Calculated properties

Formula & Space group & Case & Method & Remark & Volume [Å³ per atom] & measured \\
\hline
monoclinic GeSb₄SnTe₈ & Cm & - & PET-OMAD-S (machine-learned potential) & - & 31.9 & - \\
ScCu2InO4 & C2/m & -0.75% uniaxial strain along [001] & r²SCAN & - & 13.3 & - \\
monoclinic CSiTaW & C2/m & +1.2% (001) biaxial strain & PBEsol & - & 13.1 & - \\
trigonal SeSn₃Te₂ & P3̄m1 & external pressure of 2 GPa & PET-OMAD-S (machine-learned potential) & - & 28.2 & - \\
LuAlHfO5 & Amm2 & at 6 GPa & MACE-MPA-0 (machine-learned potential) & - & 12.8 & - \\
rhombohedral C₇Ta₆Zr & R3̄m & ε_[0001] = -1%, uniaxial & PBEsol & - & 11.1 & - \\
rhombohedral Ga₂N₄ScY & R3m & - & MACE-MPA-0 (machine-learned potential) & - & 11.4 & - \\
monoclinic GeSi₂Sn & Cm & +0.5% (001) biaxial strain & PBEsol & - & 24.1 & - \\
orthorhombic AuF₄Ga & Cmmm & - & PET-MAD-S 1.6+D3(BJ) (machine-learned potential) & - & 14.4 & - \\
bct In & - & - & PBEsol & - & 25.5 & volume = 26.02 Å³/atom (diffraction) \\
rhombohedral Al₂GaLuO₆ & R3 & - & MACE-MPA-0+D3(BJ) (machine-learned potential) & - & 9.9 & - \\
rock-salt OV & - & - & PBEsol & - & 8.8 & volume = 8.74 Å³/atom (diffraction) \\
orthorhombic O₅TaV & Cmcm & external pressure of 6 GPa & PET-OMAD-S (machine-learned potential) & - & 14.5 & O5TaV (Pnma) at ambient pressure: volume = 16.19 Å³/atom (diffraction) \\
zinc-blende InP & F4̄3m & +1.2% (001) biaxial strain & SevenNet-l3i5+D3(BJ) (machine-learned potential) & - & 25.9 & unstrained InP (F-43m): volume = 25.41 Å³/atom (diffraction) \\
hexagonal CrN & P6₃/mmc & - & PBEsol & - & 7.9 & CrN (Fm-3m): volume = 8.92 Å³/atom (diffraction) \\
monoclinic AsB₂In₂P₃ & Pm & - & PET-OMat-S (machine-learned potential) & - & 18.6 & - \\
CaFe₄Sb₁₂ skutterudite & - & - & SevenNet-0 (machine-learned potential) & - & 22.9 & - \\
hexagonal Co₃Ir & P6̄m2 & +1% (0001) biaxial strain & PBEsol & - & 11.8 & - \\
Nb2TiO6 & P-3m1 & - & PBEsol & - & 9.8 & - \\
monoclinic Na₆O₇TiV & Pc & - & PBE+U & - & 15.2 & - \\
monoclinic CrLiO₂ & C2/m & - & PET-OMat-S+D3(BJ) (machine-learned potential) & - & 8.9 & CrLiO2 (R-3m): volume = 8.76 Å³/atom (diffraction) \\
cubic BaBiFeO₆Sr & F4̄3m & +1.2% (001) biaxial strain & PBEsol & not the ground state & 13.9 & - \\
tetragonal PbTe₃Tl₄ & I4/mcm & - & r²SCAN & - & 33.4 & volume = 31.96 Å³/atom (diffraction) \\
hexagonal Au₂Sc & P6/mmm & external pressure of 3 GPa & MACE-MPA-0 (machine-learned potential) & - & 19.1 & - \\
tetragonal IrNa₄O₄ & I4/m & external pressure of 10 GPa & PET-OMAD-S (machine-learned potential) & - & 11.5 & - \\
hexagonal Gd₂O₃ & - & -0.5% (0001) biaxial strain & SevenNet-l3i5 (machine-learned potential) & - & 14.4 & unstrained Gd2O3 (Ia-3): volume = 15.70 Å³/atom (diffraction) \\
monoclinic Ag₆I₂STe & C2 & ε_[001] = -2.25%, uniaxial & PET-OMAD-S (machine-learned potential) & - & 24.8 & - \\
SO2 & P41212 & - & SevenNet-l3i5 (machine-learned potential) & - & 27.7 & SO2 (Aea2): volume = 18.45 Å³/atom (143 K, diffraction) \\
cubic HfO₃Sr & - & - & MACE-MPA-0+D3(BJ) (machine-learned potential) & - & 14.0 & - \\
Ni4N & P-43m & - & PBEsol & - & 10.3 & - \\
β-Sn3N4 & P63/m & - & PBEsol & - & 16.6 & - \\
orthorhombic FH₃HgMg & Amm2 & - & PBEsol & - & 11.9 & - \\